DFT results

1. PdZr2Sb3 (#115): r2SCAN atomic volume 22.5 Å³/atom
2. In4NP3 (#8): SOGGA atomic volume 22.3 Å³/atom
3. AuAg3Ca4P4 (#44): r2SCAN atomic volume 20.8 Å³/atom
4. gray tin (Sn), +0.8% uniaxial strain along [001]: PBEsol atomic volume 34.9 Å³/atom; vs experimental value: unstrained Sn (Fd-3m): volume 34.19 Å³/atom (diffraction)
5. LaAg2Ca (#225): r2SCAN atomic volume 26.3 Å³/atom
6. GaRhNb6 (#200): r2SCAN atomic volume 17.1 Å³/atom
7. In2Rh4NbTa3 (#38), +1.6% biaxial strain in the (010) plane: PBEsol atomic volume 16.9 Å³/atom
8. AgCNS (#160), +1.5% uniaxial strain along [1-100]: r²SCAN+SOC atomic volume 22.7 Å³/atom; vs experimental value: unstrained AgCNS (C2/c): volume 18.00 Å³/atom (293 K, diffraction)
9. Co2Pt3Cu (P4/mmm): HSE06 atomic volume 14.0 Å³/atom
10. AgNa2P (#63): PBEsol atomic volume 21.2 Å³/atom
11. HfNbSi2C4 (P3m1): vdW-DF-cx atomic volume 12.6 Å³/atom
12. Cu2Al5 (C2/m): EAM (force field) atomic volume 15.5 Å³/atom
13. WMo3O12 (#1): r2SCAN atomic volume 13.2 Å³/atom
14. Bi2CdSr2 (#36): PBEsol atomic volume 34.1 Å³/atom
15. CSi4 (#166): r2SCAN atomic volume 16.0 Å³/atom
16. AuLaS2 (#51): HISS atomic volume 25.4 Å³/atom
17. Ga2ZnGeN4 (#121), +3% biaxial strain in the (001) plane: PBEsol atomic volume 11.6 Å³/atom
18. Ga4InAs2Sb3 (#44), +2% biaxial strain in the (001) plane: MACE-MPA-0+D3(BJ) (machine-learned potential) atomic volume 27.8 Å³/atom
19. SnIn5Sb3Te (#1), -1.2% uniaxial strain along [010]: PBEsol atomic volume 35.0 Å³/atom
20. L21 GaCo2Ta, -3.6% biaxial strain in the (001) plane: r2SCAN atomic volume 12.6 Å³/atom; vs experimental value: unstrained GaCo2Ta (Fm-3m): volume 12.99 Å³/atom (diffraction)
21. PrCrO3 (R-3c): PBEsol atomic volume 11.2 Å³/atom; vs experimental value: PrCrO3 (Pm-3m): volume 11.77 Å³/atom (diffraction)
22. PbSi5 (C2/m): LDA atomic volume 22.6 Å³/atom
23. K4Na2PBi (#187): PBEsol atomic volume 34.2 Å³/atom
24. Sn2TiSe6 (#12), -2% biaxial strain in the (001) plane: rVV10 atomic volume 25.2 Å³/atom